formula; symmetry; system; functional; remark; result; experimental value
C30H32N2O2; P-1; at 2 GPa; PET-MAD-S 1.6+D3(BJ) (machine-learned potential); -; volume per atom 7.6 Å3/atom; C30H32N2O2 (P-1) at ambient pressure: volume = 9.14 Å³/atom (293 K, diffraction)
MoCr2AlC2; P63/mmc, No. 194; -; PBEsol; -; net magnetization 0.24 μ_B/atom; -
GdNiAl4Ge2; R-3m, No. 166; -; optPBE-vdW; -; "density of states within about 0.2 eV of the Fermi energy 0.210 states/eV per atom; electron spin polarization in an energy window around EF 5.31 %; largest atomic spin magnetic moment 6.743 Bohr magnetons"; -
orthorhombic CuGeO3; Pmma; +1.5% shear strain between [001] and [100]; PBEsol+DMFT; -; calculated band-gap energy 3.37 eV; unstrained CuGeO3 (Pmma): optical gap = 3.5 eV (roughly, at an unstated temperature, from the absorption edge)
Y3AlO6; R3, No. 146; P = 6 GPa; r²SCAN; -; volume per atom 12.1 Å3/atom; -
TiVInC; P63mc, No. 186; -; PBEsol; -; enthalpy of formation -0.60 eV/atom; -
Ba5Mg; P4/mmm; -; PBEsol; -; volume per atom 52.2 Å3/atom; -
CCl3F3Ge; C2/m, No. 12; -; LDA; -; volume per atom 19.2 Å3/atom; -
gadolinium dicarbide (GdC2); C2/c, No. 15; -; PBEsol; -; "density of states within about 0.2 eV of the Fermi energy 0.316 states/eV per atom; electron spin polarization in an energy window around EF -22.64 %; polycrystalline shear modulus in the Voigt-Reuss-Hill approximation 46.34 GPa; E_VRH 120.4 GPa; largest atomic spin magnetic moment 6.836 Bohr magnetons; ν_VRH 0.299"; -
TaMnPt6; P4/mmm, No. 123; -; PBEsol; -; "longitudinal acoustic velocity (polycrystalline average) 4.649 km/s; transverse acoustic velocity vT in polycrystalline form 2.432 km/s; θD from elastic constants 328.2 K"; -
Rb2CdGeSe4; I-4, No. 82; at the lattice parameters of K2CdGeSe4; GW (G₀W₀@r2SCAN); -; "calculated lowest direct bandgap 3.146 eV; median of the optical transition energies 6.909 eV"; -
Hf2V3Rh; R-3m, No. 166; -; PET-OMAD-S (machine-learned potential); -; enthalpy of formation -0.30 eV/atom; -
titanium monosilicide (TiSi); P4/mmm, No. 123; at the lattice parameters of TiAl; rev-vdW-DF2; doubtful; density of states within about 0.2 eV of the Fermi energy 0.625 states/eV per atom; -
V2W2Mo3; C2/m, No. 12; -; r²SCAN; -; "min. W–1NN distance 2.668 Å; distance from tungsten to the furthest atom in its first coordination sphere 2.726 Å"; -
Pb2TcO4; I4/mmm, No. 139; -; r²SCAN; -; "reflectance R at λ = 589 nm 26.88 %; optical constant n at 589 nm 2.912; imaginary refractive index (589 nm) 0.791; optical constant n at 193 nm 2.020; imaginary refractive index (193 nm) 1.927"; -
lithium cyanamide (Li2CN2); I4/mmm, No. 139; under biaxial strain of +1% in the (001) plane, other dimensions fixed; PBEsol; -; "lowest zone-centre optic mode frequency (negative when imaginary) 284.3 cm-1; relative permittivity εr (electronic contribution, averaged over directions) 2.739; long-wavelength index of refraction (isotropic average) 1.655; linear birefringence (e-ray index minus o-ray index) 0.449"; -